Computed values

1. TiMn2Pt3Sb3 (Cc): r²SCAN formation energy from the elements -0.7 eV per atom
2. F4FeNa2 (Pbam): r²SCAN formation energy from the elements -2.7 eV per atom
3. potassium fluoborate (I4_1/a): r2SCAN+rVV10 formation energy from the elements -3.3 eV per atom [experiment: KBF4 (Pnma): formation enthalpy -1882 kJ/mol (298 K)]
4. potassium tetrafluorobromate(III) (I4/mcm): r2SCAN+rVV10 formation energy from the elements -1.8 eV per atom [experiment: formation enthalpy -967.4 kJ/mol (quoted from Shagalov's 2010 dissertation)]
5. BiNaO2 (Cc): r2SCAN+rVV10 formation energy from the elements -1.5 eV per atom
6. LuNi2Al5 (Immm): GGA-PBE formation energy from the elements -0.5 eV per atom
7. CuF7KRu (C2/c): r²SCAN formation energy from the elements -2.2 eV per atom
8. CsO6ReSr2 (Pc): r²SCAN formation energy from the elements -2.4 eV per atom
9. CaScMoO4 (P4122): r2SCAN+U formation energy from the elements -3.1 eV per atom
10. KO5TcV (P2_1/m): r2SCAN+U formation energy from the elements -2.1 eV per atom
11. C2F2S4 (P-1): r2SCAN+D4 formation energy from the elements -0.2 eV per atom
12. LuO4Ru (P2/c): r²SCAN formation energy from the elements -2.3 eV per atom
13. PdS2V (P6_3/mmc): r²SCAN formation energy from the elements -0.8 eV per atom
14. BrCl5K2Sb (P-1): HSEsol formation energy from the elements -1.4 eV per atom
15. Ba5F10Mn2Te2 (R-3m): r²SCAN formation energy from the elements -3.4 eV per atom
16. Ca2SBr2 (P-3m1): r2SCAN+rVV10 formation energy from the elements -2.4 eV per atom